| formula | symmetry | case | method | remark | result | expt. |
|---|---|---|---|---|---|---|
| monoclinic Yb2LiCl5 | C2/c, no. 15 | - | hybrid DFT (HSE06) | - | computed direct band gap 3.89 eV; computed band gap with SOC 3.25 eV | - |
| rhombohedral Ta12SnCa7O38 | R3, no. 146 | - | DFT (r2SCAN) | - | electronic dielectric permittivity εel (r2SCAN meta-GGA) 4.22 | - |
| monoclinic Al2Zn2S5 | P2_1, no. 4 | - | hybrid DFT (HSE06) | - | computed energy band gap 4.29 eV | - |
| orthorhombic AgC3ON3 | Pbca, no. 61 | - | r2SCAN+rVV10 | - | theoretical density 2.99 g/cm³; energy above the convex hull of competing phases 671 meV atom⁻¹; E_coh 5.05 eV atom⁻¹ | - |
| monoclinic Y2Si3O3N4 | P2_1, no. 4 | - | G₀W₀@r2SCAN | - | computed minimum direct gap minus fundamental gap from G0W0, excluding exciton binding 0.53 eV | - |
| Cd2GaPN4 | I-4 | - | hybrid DFT (HSE06) | - | cell volume per atom 12.2 A^3/atom | - |
| Mn2RhTe6 | C2/m | - | r2SCAN+rVV10 | - | cell volume per atom 25.6 A^3/atom | - |
| Ca4Ti3O10 | Pbca | neutral O vacancy, O-rich | DFT (r2SCAN) | - | defect formation energy 5.39 eV | - |
| Sr9Cu2Zn4O14 | C2/m | - | DFT (r2SCAN) | - | compression modulus 93 GPa | - |
| monoclinic MoCd7Hg24Se32 | Cm, no. 8 | - | r2SCAN+rVV10 | - | magnetization M 0.00 μB per atom | - |
| L12 PtFe3 | - | - | DFT (r2SCAN) | - | theoretical density 11.46 g/cm³; energy above the convex hull of competing phases 52 meV atom⁻¹; E_coh 5.07 eV atom⁻¹; DOS at EF 0.93 per eV per atom | - |
| monoclinic Nb5TiC6 | C2/m, no. 12 | dilute limit of Sn doping | DFT (r2SCAN) | - | solution enthalpy ΔH_sol of tin 4.21 eV; ΔH_sol(Sn) at saturation 4.21 eV; misfit volume of Sn 3.8 Å3 | - |
| Sr3MgAu3 | C2/m | (20-1) surface | DFT (r2SCAN) | - | Ead (intact CH4, r2SCAN) -0.13 eV | - |
| monoclinic BiAl18In17P36 | Pm, no. 6 | - | r2SCANh | - | computed energy band gap 1.21 eV | - |
| monoclinic V3Ta2C4 | C2/m, no. 12 | (31-2) face | DFT (r2SCAN) | - | electron work function 3.96 eV | - |
| orthorhombic MgBa2P2 | Cmc2_1, no. 36 | - | r2SCAN+rVV10 | - | cell volume per atom 30.2 A^3/atom | - |
| monoclinic SiSeS | P2_1/c, no. 14 | Be-on-Si substitution (Be_Si) | the study of a defect (r2SCAN+rVV10, against HSE06's band edges) | - | defect formation energy E_f (EF at midgap, most favorable chemical potentials) 1.80 eV | - |
| zircon-type scandium vanadate | - | gap: G0W0, wavelength: 589, thickness: 500 | r2SCAN with independent particles and G0W0's gap, at long wavelengths | - | long-wavelength refractive index (IPA) 2.11; zero-frequency birefringence at the independent-particle level 0.157 | - |
| AcSc11Al12N24 | Pm | (12-1) surface | DFT (r2SCAN) | - | surface energy 1.61 J/m^2 | - |
| orthorhombic ScAsTe | Pnma, no. 62 | - | DFT (r2SCAN) | - | theoretical density 5.58 g/cm³; energy above the convex hull of competing phases 71 meV atom⁻¹; E_coh 4.13 eV atom⁻¹; DOS at EF 0.09 per eV per atom | - |
| cubic PdCa3N | Pm-3m, no. 221 | (110) face | r2SCAN+rVV10 | - | surface energy 0.90 J/m^2 | - |
| orthorhombic VGa2O4 | Imma, no. 74 | - | r2SCANh | - | cell volume per atom 10.3 A^3/atom | - |
| CdZn3Se4 | P-43m | - | hybrid DFT (HSE06) | - | computed energy band gap 2.04 eV | CdZn3Se4 (alloy, F-43m): band gap 2.46 eV (film, 15 K, photoluminescence) |
| BiCu3S3 | P212121 | (111) surface | r2SCAN+rVV10 | perhaps lowered by a distortion | surface energy 0.59 J/m^2 | - |